{"formula": "ordered Mg0.625Zn0.375S", "sg": "R3m, rhombohedral", "xc": "PBE", "volume [Å³/atom]": 17.6}
{"formula": "ScAl3N4", "sg": "Cm", "case": "Cm order with 42% unlike pairs", "xc": "PBE", "volume [Å³/atom]": 11.6}
{"formula": "1T-hafnium disulfide", "xc": "LDA", "volume [Å³/atom]": 20.9}
{"formula": "TaW2Mo3", "sg": "Pm", "case": "-0.75% uniaxial strain along [100]", "xc": "PET-MAD-S 1.6 (machine-learned potential)", "volume [Å³/atom]": 16.1}
{"formula": "CuMgO2", "sg": "P2_1/m, monoclinic", "xc": "MACE-MPA-0 (machine-learned potential)", "volume [Å³/atom]": 10.5}
{"formula": "Cd2SeTe", "sg": "R3m", "xc": "PBEsol", "volume [Å³/atom]": 30.9}
{"formula": "Cu3PAs", "sg": "P-6m2, hexagonal", "case": "pressure: 4 GPa", "xc": "MACE-MPA-0 (machine-learned potential)", "volume [Å³/atom]": 16.9}
{"formula": "Nb2Cr2C3Si", "sg": "P3m1, trigonal", "case": "-1% (0001) biaxial strain", "xc": "PET-OMat-S (machine-learned potential)", "volume [Å³/atom]": 11.2}
{"formula": "Ga2AgNaS4", "sg": "C2/m, monoclinic", "case": "pressure: 1 GPa", "xc": "PBEsol", "volume [Å³/atom]": 17.6}
{"formula": "Hf3SiO8", "sg": "Immm, orthorhombic", "case": "+1.6% uniaxial deformation along [010]", "xc": "SevenNet-0 (machine-learned potential)", "volume [Å³/atom]": 11.6}
{"formula": "ordered Mg0.25Zn0.75O", "sg": "I-42m, tetragonal", "case": "+1.2% (001) biaxial strain", "xc": "AM05", "volume [Å³/atom]": 12.0}
{"formula": "NiCO3 (nickel carbonate)", "sg": "R-3c, rhombohedral", "xc": "PBEsol", "remark": "not the ground state", "volume [Å³/atom]": 8.7, "expt.": "volume 8.98 Å³/atom (diffraction)"}
{"formula": "AlB3N4", "sg": "Pmm2, orthorhombic", "case": "pressure: 6 GPa", "xc": "GFN1-xTB (tight binding)", "volume [Å³/atom]": 8.9}
{"formula": "ZnPbTe2", "sg": "R-3m, rhombohedral", "xc": "PBE", "volume [Å³/atom]": 29.3}
{"formula": "MgZnTe2", "sg": "P3m1", "xc": "LDA", "volume [Å³/atom]": 30.3}
{"formula": "MnPbSe2", "sg": "I4_1/amd, tetragonal", "xc": "PBE", "volume [Å³/atom]": 24.6}
{"formula": "Sn (tin)", "sg": "P6_3/mmc, hexagonal", "case": "+0.8% (11-20) biaxial strain", "xc": "vdW-DF-cx", "volume [Å³/atom]": 36.3, "expt.": "unstrained Sn (I41/amd): volume 27.05 Å³/atom (diffraction)"}
{"formula": "Si3Ge2Sn", "sg": "P3m1", "case": "+1.2% biaxial strain in the (10-10) plane", "xc": "PBE", "volume [Å³/atom]": 24.8}
{"formula": "Mg4S2TeSe", "sg": "P-4m2, tetragonal", "xc": "PBEsol", "volume [Å³/atom]": 25.8}
{"formula": "ZnMnAsBr", "sg": "P3m1, trigonal", "case": "pressure: 4 GPa", "xc": "SevenNet-l3i5 (machine-learned potential)", "volume [Å³/atom]": 20.1}
{"formula": "Cd6TeS3Se2", "sg": "Cm, monoclinic", "case": "+1% (001) biaxial strain", "xc": "MACE-MPA-0 (machine-learned potential)", "volume [Å³/atom]": 29.4}
{"formula": "Hf3P4", "sg": "I-43d", "xc": "PBEsol", "volume [Å³/atom]": 16.7}
{"formula": "Hf2SSe3", "sg": "P3m1", "case": "+1.2% uniaxial strain along [11-20]", "xc": "PBE+D3(BJ)", "volume [Å³/atom]": 23.7}
{"formula": "LaCa2CP", "sg": "P4mm, tetragonal", "case": "pressure: 6 GPa", "xc": "r2SCAN", "volume [Å³/atom]": 22.0}
{"formula": "Al5Zn2", "sg": "C2/m, monoclinic", "case": "-1.5% (001) biaxial strain", "xc": "PBE", "volume [Å³/atom]": 16.0}
{"formula": "SnTiPb2O6", "sg": "P4/mmm, tetragonal", "xc": "PBE", "volume [Å³/atom]": 13.2}
{"formula": "Ga2NAs", "sg": "Cm, monoclinic", "case": "-0.5% (001) biaxial strain", "xc": "PBEsol", "volume [Å³/atom]": 16.3}
{"formula": "AlZr2", "sg": "I4/mcm, tetragonal", "case": "+1.6% (001) biaxial strain", "xc": "EAM (force field)", "volume [Å³/atom]": 21.6}
{"formula": "AlIn2Sb3", "sg": "P3m1, trigonal", "case": "+2% uniaxial deformation along [11-20]", "xc": "PET-MAD-S 1.6 (machine-learned potential)", "volume [Å³/atom]": 33.4}
{"formula": "Ge7Si5", "sg": "P3m1, trigonal", "case": "+3% (10-10) biaxial strain", "xc": "r2SCAN", "volume [Å³/atom]": 22.6}
{"formula": "AlBiO3", "sg": "Pmm2, orthorhombic", "case": "pressure: 3 GPa", "xc": "MACE-MPA-0 (machine-learned potential)", "volume [Å³/atom]": 12.5}
{"formula": "HfZrPb2O6", "sg": "P4mm, tetragonal", "xc": "PBEsol", "volume [Å³/atom]": 14.2}